Computed values

Within LAK, tetragonal RhCo3Ag3Cu (P-4m2, No. 115) (remark: doubtful: it includes the strain energy of another functional's geometry) is found to have an enthalpy of formation of 0.41 eV/atom.
orthorhombic Ga3N2P (Cmc21, No. 36) was studied in PET-OMAD-S (machine-learned potential), where its atomic volume equals 13.8 Å³/atom.
cubic La6C2BiSb (Fm-3m, No. 225) was studied in AM05, where its atomic volume equals 27.1 Å³/atom.
Within r2SCAN meta-GGA, orthorhombic ZrPtSi (Pnma, No. 62) (-1% strain applied along the [001] axis) is found to have a first-shell Pt bond distance (max.) of 2.571 Å and an average strain perpendicular to the loading direction of 0.288 %.
Within HSE06 hybrid DFT, tetragonal Sr4Zr3O10 (I4/mmm, No. 139) is found to have an enthalpy of formation of -3.36 eV/atom.
monoclinic tritin tetroxide (P21/c, No. 14) (-0.75% strain applied along the [001] axis) was studied in r2SCAN+rVV10, where its unit-cell parameter a equals 8.141 Å, its cell length b equals 4.871 Å, its c lattice constant equals 5.719 Å, its volumetric mass density equals 6.177 g/cm3, its average nearest-neighbour interatomic distance equals 2.068 Å and its minimum first-shell distance around O equals 2.063 Å.
Within r2SCAN meta-GGA, tetragonal Y2MnNi4P3 (P-4m2, No. 115) is found to have an enthalpy of formation of -0.98 eV/atom.
trigonal ReWTe4 (P-3m1, No. 164) was studied in rev-vdW-DF2, where its atomic volume equals 25.6 Å³/atom.
Within PET-MAD-S 1.6 (machine-learned potential), monoclinic NbAu6Ag (C2/m, No. 12) (-1.2% strain applied along the [001] axis) is found to have an E(ε) − E(0) of 0.403 meV atom⁻¹ and a stress along the uniaxial loading direction (positive for tension) of -0.587 GPa.
Within HSE06+D3, triclinic C4H12Br6O4Ta2 (P-1, No. 2) is found to have a first-shell Ta bond distance (max.) of 1.812 Å.
Within GGA-PBEsol, monoclinic In3GaAl2Sb6 (Cm, No. 8) (Cm ordering, 67% unlike pairs) is found to have an energy per atom referenced to the Pm atomic arrangement of 0.260 meV atom⁻¹.
15R-SiC (R3m) (-0.8% uniaxial strain along [1-100]) was studied in mBJ, where its electron effective mass m* equals 0.39 m_0. Measurements on unstrained SiC (15R, R3m) find an electron mass of 1 m_e.
rhombohedral copper carbodiimide (R-3m, No. 166) was studied in PBEsol+D3(BJ), where its DOS near EF (about ±0.2 eV) equals 0.501 states/eV per atom and its mean Fermi velocity ⟨vF⟩ equals 3.808 10⁵ m/s.
Within HSE06 hybrid DFT, tetragonal FeIr3 (I4/mmm, No. 139) is found to have a net magnetic moment μ of 0.97 Bohr magnetons per atom.
rhombohedral In4P3As (R3m, No. 160) was studied in r2SCAN meta-GGA, where its atomic volume equals 26.4 Å³/atom.
triclinic ZrICl (P1, No. 1) (ordered variant in P1) was studied in PET-MAD-S 1.6+D3(BJ) (machine-learned potential), where its VRH shear modulus G equals 14.79 GPa, its VRH Young's modulus equals 37.14 GPa, its Γ-point frequency of the computational cell's topmost phonon branch equals 284.4 cm^-1, its energy per atom referenced to the C2/m atomic arrangement equals 35.52 meV atom⁻¹ and its Voigt-Reuss-Hill Poisson ratio ν_VRH equals 0.256.
Within GGA-PBEsol, RbKBrI (P4/mmm) (+1.6% biaxial strain in the (110) plane, other dimensions held) is found to have a wavenumber of the lowest-lying optical phonon at the Brillouin zone centre (negative if imaginary) of 25.19 cm^-1, a mean clamped-ion dielectric constant of 2.702 and a directionally averaged long-wavelength refractive index of 1.644.
LiNa2F6 (P321) was studied in LAK (remark: doubtful: a missing or small moment may come from starting with too little spin, or none), where its DOS near EF (about ±0.2 eV) equals 1.716 states/eV per atom.
Within HSE06 hybrid DFT, rhombohedral Bi2Se2S (R3m, No. 160) (remark: doubtful: it includes the strain energy of another functional's geometry) is found to have an enthalpy of formation of -0.34 eV/atom.
CBrN (I4mm) was studied in HSE06+D3, where its atomic volume equals 27.8 Å³/atom.
Within GGA-PBEsol, monoclinic Ge4Sn2S3Se3 (Cm, No. 8) is found to have a wavenumber of the lowest-lying optical phonon at the Brillouin zone centre (negative if imaginary) of -62.27 cm^-1.
trigonal Hf3Ta2WN6 (P3m1, No. 156) (+3% strain applied along the [11-20] axis) was studied in r2SCAN meta-GGA, where its atomic volume equals 11.1 Å³/atom.
tetragonal carbon tetrabromide (I-42m, No. 121) was studied in rVV10, where its atomic volume equals 28.8 Å³/atom. In experiments on CBr4 (C2/c), the volume is 31.88 Å³/atom (diffraction).
Within r2SCAN meta-GGA, tetragonal DyIrInGa4 (P4/mmm, No. 123) is found to have a net magnetic moment μ of 0.67 Bohr magnetons per atom.
InMnGaCl6 (P312) (spins ferromagnetic) was studied in HSE06 hybrid DFT, where its net magnetic moment μ equals 0.56 Bohr magnetons per atom.
orthorhombic Sr4La4Sb3As (Amm2, No. 38) was studied in r2SCAN meta-GGA, where its DOS near EF (about ±0.4 eV) equals 0.593 states/eV per atom.
Within r2SCAN meta-GGA, CdHgSSe (P3m1) (-1.6% biaxial strain in the (0001) plane) is found to have an E(ε) − E(0) of 4.045 meV atom⁻¹ and an avg. in-plane stress (+ = tension) of -1.395 GPa.
cubic Mo2CoGe (F-43m, No. 216) was studied in DFT-LDA, where its net magnetic moment μ equals 0.18 Bohr magnetons per atom.
bct Sn (I4/mmm) was studied in GGA-PBEsol, where its DOS near EF (about ±0.2 eV) equals 0.538 states/eV per atom, its mean Fermi velocity ⟨vF⟩ equals 15.18 10⁵ m/s, its VRH shear modulus G equals 14.21 GPa, its VRH Young's modulus equals 39.23 GPa, its single-crystal elastic constant C11 equals 61.08 GPa and its single-crystal elastic constant C12 equals 47.13 GPa. Experimentally, Sn (I41/amd) has a shear modulus of 18 GPa (cast) and a Young's modulus of 55 GPa (polycrystal, rolled).
Within GGA-PBEsol, tetragonal bismuth oxytelluride (I4/mmm, No. 139) (+0.5% strain applied along the [110] axis) is found to have an atomic volume of 19.9 Å³/atom.
orthorhombic KTlAu2I4 (I222, No. 23) was studied in PET-OMAD-S (machine-learned potential), where its atomic volume equals 36.5 Å³/atom.
Within r2SCAN meta-GGA, TiGe (Cmmm) (remark: without LO-TO splitting) is found to have an ω_max(Γ) of 292 cm^-1.